Calculated properties

crystal; space group; system; theory; remark; highest optical phonon frequency at Γ [cm-1]; observed
TaRh2; Cmmm; +0.8% biaxial strain in the (001) plane; PET-OMAD-S (machine-learned potential); without LO-TO splitting; 225; -
SnGe3O6; R3; at 1 GPa; r²SCAN+rVV10; without LO-TO splitting; 677; -
NiSn; P63/mmc; with the lattice vectors of AuSn; MACE-MPA-0 (machine-learned potential); without LO-TO splitting; 90; -
ZrTa3Al2; Fmm2; -; DFT-PBEsol; without LO-TO splitting; 459; -
Ag2InGaSeTe3; P1; at 6 GPa; DFT-r2SCAN; without LO-TO splitting; 262; -
KAg2; Imma; with the lattice vectors of KIn2; DFT-HSE06; without LO-TO splitting; 105; -
Mg4ZnSe2Te3; R3m; -; PET-OMat-S (machine-learned potential); without LO-TO splitting; 307; -
TiTaRuAl; Pmmm; -; DFT-HSE06; without LO-TO splitting; 386; -
TiMg; P4/nmm; -; HISS; without LO-TO splitting; 311; -
tin(II) selenide; P3m1; -; r²SCAN+rVV10; without LO-TO splitting; 203; -
Zn4Al3GaAs4O4; P1; -; DFT-PBEsol; without LO-TO splitting; 620; -
PtTeBr2; P21/m; -; rVV10; without LO-TO splitting; 202; -
molybdenum diphosphide; C2/m; with the lattice vectors of NbP2; DFT-PBEsol; without LO-TO splitting; 375; -
CaMg2Al2; I4/mmm; -; PET-OMat-S (machine-learned potential); without LO-TO splitting; 353; -
ordered Ca0.8Ba0.2Te; I4/mmm; -; DFT-r2SCAN; without LO-TO splitting; 195; -
Ag2CdSiSe3Te; Cm; +3% biaxial (100) strain at constant perpendicular cell length; DFT-r2SCAN; without LO-TO splitting; 374; -
BiSbTe3; P2/m; at 1.5 GPa; r²SCAN+D3(BJ); without LO-TO splitting; 165; BiSbTe3 (alloy, R-3m) at ambient pressure: highest zone-centre phonon 155.5 cm⁻¹ (Raman)
Al4Sb3Se; Pmm2; on the lattice of Sc4Sb3Se; DFT-PBEsol; without LO-TO splitting; 258; -
HfTi2C3; P3m1; -; MACE-MPA-0 (machine-learned potential); without LO-TO splitting; 551; -
Zn3SnTe4; I-42m; -; DFT-r2SCAN; without LO-TO splitting; 178; -
Y2SnTe4; C2/m; -; DFT-r2SCAN; without LO-TO splitting; 177; -
Zr2ReRh; P4/mmm; with the lattice vectors of Zr2FeRh; DFT-PBEsol; without LO-TO splitting; 287; -
TiTaSb; I4/mmm; shear strain of +3.6% between the [001] and [110] directions; SevenNet-0 (machine-learned potential); without LO-TO splitting; 189; -
Ti4ZnInO2; P-6m2; -; DFT-HSE06; without LO-TO splitting; 474; -